Computed values

Zr$_{3}$Nb$_{3}$C$_{2}$N$_{4}$ in P4mm by DFT-PBE => volume 12 Å³ per atom
La$_{2}$ScAl$_{3}$O$_{9}$ in P$\bar{3}$m1 by MACE-MPA-0 (machine-learned potential) => volume 11 Å³ per atom
GaAl$_{2}$N$_{3}$ in Cm by DFT-PBEsol => volume 11 Å³ per atom
monoclinic BaBiO3 in C2/m, +2.4% biaxial strain in the (010) plane by DFT-PBEsol => volume 17 Å³ per atom [observed: unstrained BaBiO3 (C2/m): volume = 16.42 Å³/atom (diffraction)]